| Crystal | Symmetry | System | Functional | Remark | Result | measured |
|---|---|---|---|---|---|---|
| orthorhombic BaTiO3 | - | applied [001]–[010] shear of +2.25% | r2SCAN | without LO-TO splitting | highest Γ-point phonon frequency 552 cm^-1 | unstrained BaTiO3 (Amm2): highest zone-centre phonon 532 cm⁻¹ (Raman scattering) |
| Ba3Bi2 | R-3 | - | r2SCAN | - | volume 47 Å³ per atom | - |
| monoclinic Mg8SeSTe6 | Pm | ε_[010] = +2%, uniaxial | HSE06 | - | a 7.197 Å; lattice parameter b 9.105 Å; unit-cell parameter c 7.654 Å; mass per unit volume 3.546 g/cm3; mean NN distance 2.632 Å; minimum first-shell coordination distance d_min of Se 2.585 Å | - |
| trigonal ordered Mg0.125Cd0.875S | P3m1 | - | DSH | - | calculated bandgap 3.0 eV | - |
| trigonal LiSrCuF6 | P312 | - | HSE06 | - | volume 13 Å³ per atom | - |
| tetragonal Li2YGaTe4 | I-4 | - | PBEsol | - | calculated direct band gap 1.660 eV | - |
| tetragonal LaPdZnGe2 | I-4m2 | - | BEEF-vdW | - | DOS near E_F (about ±0.2 eV) 0.276 states/eV per atom; polycrystalline shear modulus in the Voigt-Reuss-Hill approximation 42.08 GPa; Young's modulus E in the Hill approximation 108.4 GPa; second-order elastic constant C11 141.8 GPa; second-order elastic constant C12 46.53 GPa; second-order elastic constant C13 62.87 GPa | - |
| CuPt-ordered In0.5Al0.5P | - | - | DSH | - | calculated bandgap 2.1 eV | In0.5Al0.5P (alloy, F-43m): smallest direct gap 2.69 eV (film, 5 K) |
| Ta2Nb2CN | Pm | - | r2SCAN | - | λ_e-ph 0.489; electronic mean free path at T = 300 K 6.400 nm | - |
| orthorhombic VW2C2N | Amm2 | - | PET-OMAD-S (machine-learned potential) | - | bulk modulus K 343 GPa | - |
| trigonal CdZn2Se3 | P3m1 | under an applied pressure of 3 GPa | QSGW | - | calculated bandgap 2.6 eV | - |
| tetragonal Ta2AuSi | P4/mmm | - | OFR2 | - | volume 16 Å³ per atom | - |
| tetragonal In2AlNP2 | I-4m2 | - | HSE06 | - | second-order elastic constant C13 74.65 GPa; second-order elastic constant C33 130.6 GPa; second-order elastic constant C44 58.40 GPa; Poisson's ratio ν_H in the Hill approximation 0.292; estimated Vickers hardness (empirical correlation) 6.916 GPa; v_L (polycrystal) 5.847 km/s | - |
| orthorhombic NiAlGa | Amm2 | - | r2SCAN | - | mass per unit volume 5.778 g/cm3; mean NN distance 2.451 Å; a 4.145 Å; lattice parameter b 5.207 Å; unit-cell parameter c 8.277 Å; average Al-site bond length (10 nearest neighbors) 2.637 Å | - |
| tetragonal Na3Au2Br | P4/mmm | - | HSE06 | - | DOS near E_F (about ±0.2 eV) 0.091 states/eV per atom | - |
| monoclinic Cs2Al2As2S | C2/m | under an applied pressure of 2 GPa | B3LYP | - | calculated direct band gap 2.908 eV | - |